Crystal & Symmetry & Functional & Remark & Elastic modulus C33 [GPa] & Elastic modulus C44 [GPa] & Elastic modulus C66 [GPa] & experiment \\
\hline
NaI & Fm-3m & PBE+D3 & - & 42.0 & 7.5 & 7.5 & C44 = 7.37 GPa (single crystal, 293 K, ultrasonic) \\
alpha-Ti & - & vdW-DF-cx & - & 197 & 42.5 & 49.1 & C33 = 181 GPa (hcp alpha, single crystal, ultrasonic), C44 = 47 GPa (hcp alpha, single crystal, ultrasonic), C66 = 35 GPa (hcp) \\
geikielite (MgTiO3) & R-3 & r²SCAN+rVV10 & - & 286 & 88.4 & 100 & - \\
rock-salt AgCl & Fm-3m & BLYP & - & 39.8 & 8.4 & 8.4 & C44 = 6.22 GPa (single crystal) \\
cubic Laves phase Al2Gd & - & optB88-vdW & - & 158 & 54.3 & 54.3 & C44 = 64.61 GPa (4 K, measured elastic constants) \\
hexagonal Bi2Ge3O9 & P63/m, no. 176 & r²SCAN+rVV10 & - & 88.2 & 31.2 & 48.9 & - \\
perovskite TaKO3 & - & vdW-DF-cx & - & 452 & 100 & 100 & C44 = 109 GPa (at room temperature) \\
CoF2 & P42/mnm & RPBE & - & 161 & 30.5 & 66.6 & - \\
CsCl-type AlNi & - & HSE & - & 234 & 120 & 120 & C44 = 113 GPa (β2 (CsCl type), single crystal, 298 K) \\
rutile MgF2 & P42/mnm, no. 136 & r²SCAN+D4 & - & 210 & 57.3 & 104 & C33 = 204.7 GPa (sellaite, single crystal), C44 = 56.64 GPa (single crystal, 300 K), C66 = 95.5 GPa (tetragonal, single crystal, 298 K) \\
ferrosilite (FeSiO3) & Pbca, no. 61 & r²SCAN+D4 & - & 136 & 56.6 & 59.5 & - \\
orthorhombic ScNdO3 & Pnma, no. 62 & PBE+D3 & - & 279 & 85.4 & 101 & - \\
hexagonal WB4 & P63/mmc, no. 194 & vdW-DF3-opt2 & - & 974 & 152 & 218 & - \\
rhombohedral Bi & R-3m, no. 166 & r²SCAN & - & 26.7 & 12.0 & 25.0 & C33 = 38.2 GPa (single crystal, 298 K, adiabatic), C44 = 11.3 GPa (single crystal, 300 K), C66 = 19.4 GPa (single crystal, 301 K) \\
cubic Cr2ZnO4 & Fd-3m, no. 227 & GGA-PBEsol & - & 266 & 66.6 & 66.6 & - \\
Sr2Co2O5 & Ima2 & HSE & - & 194 & 52.9 & 62.2 & - \\
calcite-type CoCO3 & - & r²SCAN & - & 164 & 54.3 & 73.1 & - \\
AuGa2 & Fm-3m & r²SCAN & - & 105 & 25.3 & 25.3 & - \\
beta-Mg2Si & - & GGA-PBEsol & - & 119 & 46.5 & 46.5 & C44 = 46.4 GPa (single crystal, 298 K, adiabatic) \\
frankdicksonite (BaF2) & - & BEEF-vdW & - & 81.7 & 21.6 & 21.6 & C44 = 25 GPa \\
filled skutterudite Fe4LaSb12 & - & r²SCAN+D3 & - & 205 & 55.9 & 55.9 & - \\
α-Zr & P63/mmc, no. 194 & r²SCAN+D4 & - & 170 & 33.6 & 45.6 & C33 = 164.9 GPa (α, single crystal), C44 = 32 GPa (hexagonal, single crystal, 293 K), C66 = 36 GPa (hexagonal, single crystal) \\
AlB2-type VB2 & P6/mmm & HSE & - & 573 & 248 & 314 & - \\
orthorhombic Fe7C3 & Pnma, no. 62 & r²SCANh & perhaps far from converged in the k-mesh & 295 & 82.4 & 65.1 & - \\
BaTiSi3O9 & P-6c2 & BLYP & - & 199 & 53.6 & 57.1 & - \\
cubic YB6 & Pm-3m, no. 221 & B3LYP & - & 465 & 32.4 & 32.4 & - \\
rock-salt TiN & - & AM05 & - & 649 & 172 & 172 & C44 = 163 GPa (cubic) \\
scheelite-type CaMoO4 & I41/a & HSE06+D3 & - & 134 & 38.4 & 48.4 & C33 = 126 GPa (single crystal, 293 K), C44 = 36.9 GPa (tetragonal 4/m, single crystal), C66 = 46.07 GPa (single crystal) \\
zinc-blende ZnS & F-43m & PBE0 & - & 104 & 48.8 & 48.8 & C44 = 45.1 GPa (cubic, single crystal, 298 K, adiabatic) \\
skutterudite CoAs3 & Im-3 & revPBE & - & 232 & 74.9 & 74.9 & - \\
chalcopyrite GaAgSe2 & I-42d, no. 122 & r²SCAN+rVV10 & - & 68.3 & 14.8 & 26.6 & C33 = 70.7 GPa (inelastic neutron scattering), C44 = 21.2 GPa (inelastic neutron scattering), C66 = 24.7 GPa (inelastic neutron scattering) \\
rock-salt RbCl & Fm-3m & revPBE+D3 & - & 34.8 & 4.1 & 4.1 & C44 = 4.7 GPa (rock salt, single crystal) \\